Task: estimate the HSE06 result for LiSbS2 (No. 62).
Answer: theoretical least direct gap 2.37 eV

Task: estimate the r2SCAN result for Mn2IrBe3 intermetallic (No. 194).
Answer: largest atomic moment 3.60 μB, magnetisation 0.00 T, size of the spin polarisation at Fermi level 0.0 % and lead of parallel spins over the best other order -253 meV per magnetic atom

Q: What does HSE06 give for francium cesium telluride (Fr2CsTe2) (No. 166)?
A: The theoretical least direct gap is 2.10 eV.

Task: estimate the PBE result for Hf2Pt2Au (P4/mbm).
Answer: formation energy -0.90 eV per atom

Q: What does r2SCAN give for SrP2O6 (C2)?
A: The theoretical band gap is 6.08 eV.
Measurements on SrP2O6 (amorphous) find an optical gap of 6.8 eV (VUV transmission edge).

Task: estimate the spin-polarised G₀W₀@r2SCAN (with PBEsol+U's spin-orbit coupling added) result for VF4 (vanadium tetrafluoride) (No. 14) (start: r²SCAN).
Answer: band gap by G0W0 from r2SCAN with spin-orbit coupling 3.96 eV, splitting of the conduction edge between the spins by G0W0 from r2SCAN with spin-orbit coupling 0.00 eV and margin from the conduction edge up to the lowest empty d level by G0W0 from r2SCAN with spin-orbit coupling 0.00 eV

Q: What does r2SCAN give for strontium iridium oxide (SrIrO4) (No. 13)?
A: The density is 6.75 g/cm³, the energy above competing phases is 40 meV/atom and the cohesive energy is 4.97 eV/atom.

Task: estimate the r2SCAN result for molybdenum iridium silicide (MoIrSi) (No. 62).
Answer: largest atomic moment 0.61 μB, magnetisation 0.00 T, size of the spin polarisation at Fermi level 0.0 % and lead of parallel spins over the best other order -10 meV per magnetic atom

Q: What does r2SCAN give for tantalum palladium selenide (Ta2PdSe) (No. 12)?
A: The bulk modulus is 175 GPa.

Task: estimate the r2SCAN result for copper nickel oxide (Cu2Ni3O5) (No. 12).
Answer: magnetic moment 0.00 μB per atom

Q: What does r2SCAN+rVV10 give for hexagonal sodium bismuthide (No. 194)?
A: The theoretical least direct gap is 0.28 eV.
Experiment gives Na3Bi (bilayer (two triple layers), (001) oriented, P63/mmc) a band gap of 0.41 eV (few layers, film, 2 layers, 5 K, scanning tunnelling spectroscopy).

Q: What does r2SCAN give for VClF2 (No. 62)?
A: The formation energy is -2.66 eV per atom.

Task: estimate the r2SCAN result for sodium manganese fluoride (NaMnF4) (No. 12) (remark: the magnetic order is undecided).
Answer: largest atomic moment 3.21 μB, magnetisation 0.60 T and lead of parallel spins over the best other order 0.0 meV per magnetic atom
In experiments on NaMnF4 (P21/c), the ordered moment is 3.52 μB (for Mn, at a low temperature, by neutron diffraction, on a powder).

Task: estimate the r2SCAN+D4 result for SbAsCl2F6 (Pmmn).
Answer: formation energy -2.00 eV per atom

Task: estimate the r2SCAN result for calcium chromium tungsten oxide (Ca2CrWO6) (No. 12).
Answer: formation energy -2.79 eV per atom

Task: estimate the HSE06 result for lead hafnium oxide (Pb2HfO4) (No. 41).
Answer: theoretical least direct gap 3.20 eV

Q: What does HSE06 give for BaPbP2Se6 (No. 7)?
A: The theoretical least direct gap is 2.79 eV.

Task: estimate the r2SCAN result for Li2FeSi5O12 (C2).
Answer: volume 9.9 Å³ per atom

Task: estimate the r2SCAN+rVV10 result for rhodium ruthenium bromide (RhRuBr6) (No. 162).
Answer: density 5.27 g/cm³ and cohesive energy 3.12 eV/atom

Task: estimate the spin-polarised G₀W₀@HSE06 result for VSbO4 (vanadium antimonate) (No. 109).
Answer: margin from the conduction edge up to the lowest empty d level by G0W0 from HSE06 1.02 eV

Task: estimate the r2SCAN result for Tb(OH)3 (terbium hydroxide) (No. 176) (remark: 4f levels left out).
Answer: theoretical least direct gap 4.74 eV

Q: What does r2SCAN give for Mn6CuSb6 (P-62m)?
A: The volume is 20.7 Å³ per atom.

Task: estimate the r2SCAN result for Zr6FeSn2 intermetallic (No. 189).
Answer: density 7.19 g/cm³, cohesive energy 5.42 eV/atom and states at Fermi level 0.96 per eV per atom

Q: What does r2SCAN+rVV10 give for YNi5 intermetallic (No. 191)?
A: The density is 8.08 g/cm³, the energy above competing phases is -33 meV/atom, the cohesive energy is 5.10 eV/atom and the states at Fermi level is 0.71 per eV per atom.
When it is measured, the density is 7.76 g/cm³ (CaCu5 type, X-ray density from lattice constants).

Q: What does r2SCAN+rVV10 give for TaSBr3 (No. 2)?
A: The volume is 28.8 Å³ per atom.

Q: What does r2SCAN give for Gd5Ag2Au8In5 intermetallic (No. 139)?
A: The density is 12.22 g/cm³, the energy above competing phases is 21 meV/atom, the cohesive energy is 3.93 eV/atom and the states at Fermi level is 0.38 per eV per atom.

Task: estimate the DD-r2SCANH with spin-orbit coupling result for orthorhombic perovskite lanthanum scandate.
Answer: theoretical band gap 6.64 eV
In the lab, LaScO3 (Pnma) shows a band gap of 6.0 eV (onset of optical conductivity).

Task: estimate the PBE result for cubic ZrPt3.
Answer: volume 16.6 Å³ per atom
In experiments on it, the volume is 15.88 Å³/atom (diffraction).

Q: What does r2SCAN give for Eu2PCl (No. 166)?
A: The density is 5.65 g/cm³, the energy above competing phases is -44 meV/atom, the cohesive energy is 4.21 eV/atom and the states at Fermi level is 0.36 per eV per atom.

Task: estimate the PBE result for D022 TaAl3 (I4/mmm).
Answer: formation energy -0.32 eV per atom
In the lab, it shows a formation enthalpy of -95.3 kJ/mol (298 K, Knudsen effusion mass spectrometry).

Q: What does r2SCAN+rVV10 give for Yb3O4Br (No. 63)?
A: The volume is 14.9 Å³ per atom.

Task: estimate the r2SCAN+rVV10 result for cesium silver chromium sulfide (Cs2Ag2CrS4) (No. 70).
Answer: density 4.34 g/cm³, energy above competing phases 49 meV/atom and cohesive energy 3.50 eV/atom